Computed values

Formula & Symmetry & System & Functional & Remark & Result & observed \\
\hline
BaLuIn$_{2}$ & P4/mmm & - & AM05 & doubtful: it includes the strain energy of another functional's geometry & E$_{form}$ -0.41 eV/atom & - \\
SnPtS$_{2}$TeSe & C2/m & +1.2% uniaxial strain along [010] & r²SCAN+D3(BJ) & - & min. optical phonon freq. at Γ (imag. as negative) 69.11 1/cm & - \\
TaTi$_{3}$Ge$_{2}$ & I4mm & - & HSE06 & - & electronic DOS in a window of about ±0.2 eV centered on the Fermi energy 0.546 states/eV per atom & - \\
ZrMoC & P31m & on the lattice of TiMoC & PBEsol & - & electronic DOS in a window of about ±0.2 eV centered on the Fermi energy 0.549 states/eV per atom & - \\
RbPdO$_{6}$Br & P312 & on the lattice of CsPdO6Br & LDA & - & min. optical phonon freq. at Γ (imag. as negative) 54.68 1/cm; ⟨ε$_{∞}$⟩ 4.848; polarization-averaged long-wavelength refractive index 2.202 & - \\
VWIrNi & Pmmm & - & PBEsol & - & K$_{0}$ 295 GPa & - \\
Al5As2Bi3 & R3m & - & MN15 & - & theoretical E$_{g}$ 1.53 eV & - \\
GaAlN2 & P4/nmm & at 10 GPa & r2SCAN & - & average volume per atom 8.5 Å³ per atom & - \\
Ti$_{2}$MoAl$_{3}$ & Cmmm & - & PBEsol & without LO-TO splitting & highest phonon wavenumber at q = 0 (without LO–TO splitting) 340 1/cm & - \\
Ag$_{10}$PtAu & Fmmm & +3% biaxial strain in the (100) plane & optB88-vdW & - & electronic DOS in a window of about ±0.4 eV centered on the Fermi energy 0.285 states/eV per atom; average in-plane stress (tensile positive) 4.655 GPa & - \\
Ca2PCl & R-3m & - & PET-OMat-S (machine-learned potential) & without LO-TO splitting & highest phonon wavenumber at q = 0 (without LO–TO splitting) 266 1/cm & - \\
Pt$_{2}$Co$_{3}$ & R-3m & - & MACE-MPA-0 (machine-learned potential) & - & E$_{form}$ -0.01 eV/atom & - \\
CrGa$_{2}$Te$_{4}$ & P-3m1 & - & LDA+U & - & theoretical E$_{g}$ 0.00 eV & - \\
Zr$_{2}$Cu$_{3}$Si & R-3m & on the lattice of Zr2Rh3Si & PBEsol & - & orientation-averaged ρλ product 15.80 10⁻¹⁶ Ω m²; basal-plane ρλ 17.92 10⁻¹⁶ Ω m²; product of resistivity and electron mean free path along the c direction 12.77 10⁻¹⁶ Ω m² & - \\
CdBi$_{2}$SiN$_{4}$ & I-42m & at 10 GPa & MS0 & - & theoretical E$_{g}$ 0.00 eV & - \\
LaAlIn$_{2}$O$_{6}$ & R-3 & - & r2SCAN & - & min. optical phonon freq. at Γ (imag. as negative) 103.7 1/cm; ⟨ε$_{∞}$⟩ 3.748; polarization-averaged long-wavelength refractive index 1.936 & - \\
WPd2Ag & P4/mmm & +1.5% biaxial strain in the (001) plane & HSE06 & without LO-TO splitting & highest phonon wavenumber at q = 0 (without LO–TO splitting) 210 1/cm & - \\
YFI$_{2}$ & P6$_{3}$/mmc & +3% biaxial strain in the (11-20) plane & rVV10 & without LO-TO splitting & highest phonon wavenumber at q = 0 (without LO–TO splitting) 280 1/cm & - \\
Hf$_{2}$Ti$_{2}$O & P4/mmm & +1% uniaxial strain along [110] & r2SCAN & - & a-axis length 4.277 Å; lattice constant c 4.423 Å; crystallographic density D$_{x}$ 9.620 g/cc; average nearest-neighbor distance 2.327 Å; smallest first-neighbour distance of titanium 2.139 Å; longest Ti–X distance (X = first-shell neighbor) 2.139 Å & - \\
WTi$_{4}$C$_{5}$ & P-6m2 & - & MACE-MPA-0 (machine-learned potential) & - & E$_{form}$ -0.28 eV/atom & - \\
K3TaSeTe3 & R3m & +1.6% uniaxial strain along [1-100] & r2SCAN & without LO-TO splitting & highest phonon wavenumber at q = 0 (without LO–TO splitting) 281 1/cm & - \\
rhombohedral BN & - & -1.5% biaxial strain in the (0001) plane & HSE06 & - & theoretical E$_{g}$ 5.48 eV & unstrained BN (3-layer polytype, R3m): optical gap = 5.95 eV (8 K, micro-photoluminescence) \\
Rb2AuBi & Cmcm & on the lattice of Rb2AgBi & r2SCAN & - & min. optical phonon freq. at Γ (imag. as negative) 18.89 1/cm & - \\
Ga4P3Sb & Amm2 & on the lattice of In4P3Sb & GFN1-xTB (tight binding) & without LO-TO splitting & highest phonon wavenumber at q = 0 (without LO–TO splitting) 235 1/cm & - \\